DFT results

When 6H-SeZn (-1.5% uniaxial strain along [1-100]) is calculated with PBEsol, the calculated smallest direct gap is 1.224 eV. In experiments on unstrained SeZn (F-43m), the band gap is 2.6 eV (300 K). When CaH2NSc in No. 187 is calculated with PBE+D3(BJ) (remark: doubtful), the hole mass (harmonic mean over directions) is 1.864 m_e. We ran rigid-ion Morse (force field) on MgAl2O4 in R3m and found that its volume is 9.3 Å³/atom. Experiment gives MgAl2O4 (Fd-3m) a volume of 9.87 Å³/atom (diffraction). When BHfNTi in No. 160 is calculated with PBEsol, the calculated band gap is 0.00 eV. We ran PET-OMat-S (machine-learned potential) on a sheet of TiS2 and found that its lowest optical phonon at the zone centre (negative if imaginary) is 54.34 cm⁻¹. When β-NaFeO2-type GeN2Zn (-0.5% biaxial strain in the (100) plane) is calculated with PBE+U, the calculated band gap is 2.02 eV. Measurements on unstrained GeN2Zn (Pna21) find a band gap of 3.4 eV (photoluminescence). When As2Pt3Se2 in No. 199 is calculated with PBE, the density of states within about 0.4 eV of the Fermi level is 0.374 states/eV per atom. When InRbTe2 in No. 140 is calculated with PET-MAD-S 1.6 (machine-learned potential), the volume is 37.2 Å³/atom. When KO6ScTi2 in No. 225 is calculated with r2SCAN, the density is 4.040 g/cm³, the mean distance to the nearest neighbour is 2.080 Å, the lattice constant a is 7.683 Å and the mean distance from the Sc site to its 12 nearest neighbours is 2.716 Å. When GaLa2O6Ti in No. 123 (at 10 GPa) is calculated with PBEsol (remark: doubtful), the density of states at the Fermi level is 0.353 states/eV per atom and the spin polarisation near the Fermi level is 48.46 %. We ran PBEsol on InN3Y2 in No. 164 and found that its lowest optical phonon at the zone centre (negative if imaginary) is 96.31 cm⁻¹, its mean electronic relative permittivity is 9.141 and its long-wavelength refractive index (mean over directions) is 3.023. We ran rSCAN on Heusler Fe2SnTi in No. 225 and found that its volume is 13.4 Å³/atom. Experimentally, it has a volume of 13.96 Å³/atom (diffraction). When ordered Na2MgSe0.5S1.5 in No. 42 is calculated with r2SCAN, the volume is 25.3 Å³/atom. We ran rev-vdW-DF2 on Bi2O2Se in No. 160 (remark: doubtful) and found that its hole mass (harmonic mean over directions) is 0.396 m_e. When Bi2O2Se (I4/mmm) is measured, the hole mass is 0.3 m_e (single crystal, transverse, ARPES). We ran r2SCAN on HfMoO5 in No. 5 (remark: doubtful: it includes the strain energy of another functional's geometry) and found that its energy of formation is -2.81 eV/atom. When ordered Zr0.5Ti0.5S2 in No. 125 (started as Pban) is calculated with revPBE (remark: doubtful: it includes the strain energy of another functional's geometry), the energy of formation is -1.08 eV/atom. We ran LDA on Ga6PAs3Sb2 in Cm (on the lattice of In6PAs3Sb2) and found that its density of states within about 0.4 eV of the Fermi level is 0.425 states/eV per atom. We ran r2SCAN on LaPt3Ga2 in P6/mmm (+3% biaxial strain in the (0001) plane, other dimensions held) and found that its mean distance to the nearest neighbour is 2.730 Å, its shortest distance from Pt to its first shell of neighbours is 2.606 Å and its longest distance from Pt to its first shell of neighbours is 2.902 Å. When IrCu2 in I4/mmm is calculated with PBE, the density of states within about 0.2 eV of the Fermi level is 0.878 states/eV per atom and the mean Fermi velocity is 3.753 10⁵ m/s. When wurtzite AlP (+2% biaxial strain in the (0001) plane) is calculated with MACE-MPA-0 (machine-learned potential), the lowest optical phonon at the zone centre (negative if imaginary) is 110.1 cm⁻¹. We ran LDA on CoPt in No. 166 and found that its net moment is 1.00 μB/atom. In the lab, CoPt (P4/mmm) shows a net moment of 1.2 μB/atom. When Cu2NiO6W in No. 146 is calculated with r2SCAN (remark: doubtful: the run may have ended in a false, metastable or unconverged electronic or spin state), the net moment is 0.05 μB/atom. When a 2D form of STeTi (on the lattice of HfSTe) is calculated with r²SCAN+D3(BJ)-ATM, the calculated band gap is 0.30 eV. We ran PBE on cubic F3Sc (remark: doubtful) and found that its hole mass (harmonic mean over directions) is 3.488 m_e.